DFT-r2SCAN run on LiSr₂(BO₃)F₂ (P4̄2₁m, No. 113) finished: calculated band gap = 4.70 eV
DFT-HSE06 run on Ca₃C₃Cl₂ (Cmcm, No. 63) finished: calculated band gap = 2.00 eV
DFT-r2SCAN run on Tc₂CH (P6₃/mmc, No. 194) finished: calculated band gap = 0.00 eV
DD-r2SCANH with spin-orbit coupling run on Ba₂PBr (R3̄m, No. 166) finished: calculated band gap = 2.38 eV
DFT-HSE06 run on RbTlBr₄ (I4₁/a, No. 88) finished: calculated band gap = 2.91 eV
GW (G0W0 from r2SCAN) run on Cs₂SiP₂ (Ibam, No. 72) finished: calculated band gap = 2.56 eV
r2SCAN+D4 run on VTe₄I (P1̄, No. 2) finished: calculated band gap = 0.47 eV
G0W0 with spin-orbit coupling run on SrSnGeSe₄ (Cc, No. 9) finished: calculated band gap = 2.22 eV
DFT-HSE06 run on KBeB2N3 (Cmcm) finished: calculated band gap = 2.91 eV
DFT-HSE06 run on LiBiMgO₄ (Imma, No. 74) finished: calculated band gap = 2.64 eV
DFT-HSE06 run on Na3SbSe3 (P213) finished: calculated band gap = 2.71 eV
DFT-r2SCAN run on Ba₃ZrO₅ (Pmm2, No. 25) finished: calculated band gap = 3.25 eV
DFT-HSE06 run on Mg2Zn2Ta2O9 (P-3c1) finished: calculated band gap = 5.44 eV
DFT-HSE06 run on BaAg₂S₂ (P3̄m1, No. 164) finished: calculated band gap = 2.01 eV
an optimally tuned hybrid run on NaN₃ (Pmmn, No. 59) finished: calculated band gap = 7.96 eV
DFT-HSE06 run on TlOH·H₂O (Pc, No. 7) finished: calculated band gap = 3.91 eV
DFT-HSE06 run on SnGe3Te4 (R3m) finished: calculated band gap = 0.22 eV
r2SCAN+rVV10 run on (AsI₃)(PI₃) (R3, No. 146) finished: calculated band gap = 2.14 eV
DFT-HSE06 run on SrHgTi2O6 (R3) finished: calculated band gap = 3.03 eV
DFT-r2SCAN run on BaPd₃In₂ (P6/mmm, No. 191) finished: calculated band gap = 0.00 eV
G0W0 with spin-orbit coupling run on Li2PdH4 (Cmce) finished: calculated band gap = 1.83 eV
DFT-HSE06 run on Ca₂BN₂Cl (R3̄m, No. 166) finished: calculated band gap = 4.25 eV [lab value: Ca2BN2Cl (Pnma): band gap = 3.99 eV (powder, diffuse reflectance)]
DFT-HSE06 run on Y2GeI2 (R-3m) finished: calculated band gap = 0.57 eV
DFT-HSE06 run on Ba₂PbCl₆ (Fmm2, No. 42) finished: calculated band gap = 4.48 eV
DFT-HSE06 run on Cs₂TaO₃F (I4mm, No. 107) finished: calculated band gap = 3.69 eV
DFT-HSE06 run on CsNbMoO6 (Ima2) finished: calculated band gap = 4.02 eV
r2SCAN+rVV10 run on HfPb₉ (P4/mmm, No. 123) finished: calculated band gap = 0.00 eV
DFT-HSE06 run on SbF₃ (Pnma, No. 62) finished: calculated band gap = 5.76 eV [lab value: SbF3 (Ama2): optical gap = 4.3 eV (UV-vis-NIR absorption edge)]
DFT-HSE06 run on Cs₂Ag₃I₇ (Pm, No. 6) finished: calculated band gap = 1.45 eV
DFT-r2SCAN run on cubic PdS₂ finished: calculated band gap = 0.00 eV [lab value: PdS2 (Pbca): band gap = 0.7 eV]
DFT-HSE06 run on CaTiGeO₅ (P2₁/c, No. 14) finished: calculated band gap = 4.61 eV
DFT-PBEsol run on Y₂Mo₃Sn₄ (Immm, No. 71) finished: calculated band gap = 0.00 eV